According to HISS, tetragonal rutile tin(IV) oxide (under uniaxial strain of +1.6% in the [110] direction) has a calculated band gap Eg of 4.3 eV. Experiment gives SnO2 (P42/mnm) a band gap of 3.5 eV (n-type electrode). At the PET-MAD-S 1.6 (machine-learned potential) level, cubic thorium(IV) oxide in #225 (external pressure of 12 GPa) shows an average volume per atom of 14 Å³/atom. In the lab, ThO2 (Fm-3m) at ambient pressure shows a volume of 14.57 Å³/atom (diffraction).